Calculated properties

| compound | space group | case | method | remark | result | experiment |
|---|---|---|---|---|---|---|
| LaPd2Pb | P4/mmm | - | DFT (LDA) | doubtful: the cell and its end members may not have kept one structure | enthalpy of mixing ΔH_mix from the Pm-3m end members LaPb3 and LaPd3 150.4 meV/atom | - |
| ScInN2 | P3m1 | - | DFT (r2SCAN) | - | mean atomic volume 14.9 Å3/atom | - |
| hexagonal CdTe | - | - | hybrid DFT (HSE06) | - | calculated VBM–CBM gap 1.60 eV | CdTe (P63mc): band gap 1.47 eV (film, UV-Vis absorption) |
| zincblende ZnSe | - | at 2 GPa | PET-OMat-S (machine-learned potential) | - | mean atomic volume 22.9 Å3/atom | ZnSe (F-43m) at ambient pressure: volume 22.55 Å³/atom (diffraction) |